Simulation summary

Formula & Symmetry & Case & lab value & Functional & Result \\
\hline
CaGa4O7 & C2/c & +1.5% uniaxial strain along [010], other dimensions held & - & DD-r2SCANH & calculated E_g^dir 5.813 eV \\
LiCdPS4 & I-4 & - & - & evGW0@r2SCAN & calculated E_g^dir 5.317 eV \\
CdV2O6 & P-31m & - & - & HSE & calculated E_g^dir 2.827 eV \\
Mg2CdZnO4 & Pm & -0.8% [100] uniaxial strain & - & GGA-PBEsol & calculated E_g^dir 1.430 eV \\
Pb2SeTe & Pmn2_1 & - & PbSe0.5Te0.5 (alloy, Fm-3m): band gap = 0.3 eV (300 K, optical gap) & evGW0@PBEsol & calculated E_g^dir 0.866 eV \\
barium hexafluorostannate & Fm-3m & biaxially strained by +1.6% in the (111) plane & - & r2SCAN+rVV10 & calculated E_g^dir 6.674 eV \\
GaTaO4 & P1 & - & - & revPBE0 & calculated E_g^dir 5.350 eV \\
SrSc2S3O & Cmc21 & +0.75% biaxial strain in the (001) plane & - & HSE & calculated E_g^dir 2.260 eV; strain energy E_s 1.321 meV/atom; average in-plane stress (tensile positive) 0.807 GPa \\
Sr2ZrTiN4 & P4mm & - & - & r2SCANh & calculated E_g^dir 1.940 eV \\
chalcopyrite silver aluminum diselenide & I-42d & +0.5% [001] uniaxial strain & unstrained AgAlSe2 (chalcopyrite, I-42d): band gap = 2.55 eV & HSE03 & calculated E_g^dir 2.119 eV; median energy of optical transitions 6.263 eV \\
CH4N2Se & P4/nmm & at a pressure of 2 GPa & - & r2SCAN+D3(BJ) & calculated E_g^dir 4.018 eV \\
Cu2Al2Se2TeS & P1 & - & - & SCAN & calculated E_g^dir 1.395 eV \\